First-principles data

ordered Hg0.75Mg0.25S (Amm2), +2.4% [001]/[010] shear strain; BEEF-vdW; calculated band gap: 0.23 eV
BiInTe3 (R3m), using the BiAsTe3 cell parameters; r²SCAN+rVV10 (remark: doubtful: the gap is so narrow that the bands may be crossed or inverted); calculated band gap: 0.03 eV
U2BiN2 (I4/mmm), biaxial ε∥ = +2.4%, (001) plane; DFT (LDA); calculated band gap: 0.00 eV
ordered Bi2S1.5Te1.5 (Cm), (0001) in-plane biaxial strain of +3%, no out-of-plane cell relaxation; rev-vdW-DF2 (remark: doubtful: it relaxed to a cell whose proportions differ from the given one's by over 8%); calculated band gap: 0.29 eV; vs experiment: unstrained Bi2S1.5Te1.5 (alloy, R-3m): band gap = 0.2 eV (ARPES at 10-80 K)